First-principles data

crystal	space group	system	functional	volume [Å³/atom]	measured
Y2TaN3O	Immm, No. 71	-	MACE-MPA-0 (machine-learned potential)	14	-
ordered IrSnSe0.5S0.5	Pc, No. 7	+1.2% isotropic strain within the (010) plane	PBEsol	20	-
MnCu4Hg5	P4/mmm, No. 123	+2.4% isotropic strain within the (001) plane	r2SCAN	17	-
Na3TaF8	C2/c, No. 15	at 2 gigapascals	LDA	11	Na3TaF8 (C2/c) at ambient pressure: volume = 12.42 Å³/atom (diffraction)
Cu6Si	R-3m, No. 166	-	LDA	11	-
CaInAlSe4	I-4, No. 82	+2% isotropic strain within the (100) plane	OFR2	29	-
BaFePtO6	P-31c, No. 163	-	r2SCAN	14	-
Ti6CrWFe4	I4/mmm	-	r2SCAN	13	-
C8H6Se2	P2_1/c, No. 14	at 6 gigapascals	PET-OMat-S+D3(BJ) (machine-learned potential)	9	-
ScAl3C3	P6_3/mmc, No. 194	-	HSE06	12	volume = 11.68 Å³/atom (diffraction)
AgZnNbO4	I-4, No. 82	+0.75% isotropic strain within the (001) plane	PET-OMat-S+D3(BJ) (machine-learned potential)	17	-
SnTiCl6	Fm-3m, No. 225	-	optB86b-vdW	34	-
Lu2Si2S7	C2/m, No. 12	-	PBEsol	23	-
Ti5Si	Cmmm, No. 65	-	r2SCAN+SOC	16	-
Si	Pm-3m	+0.75% biaxial strain in the (001) plane	GFN1-xTB (tight binding)	18	unstrained Si (Fd-3m): volume = 20.02 Å³/atom (diffraction)
Te2Se	R3m, No. 160	-	rev-vdW-DF2	31	-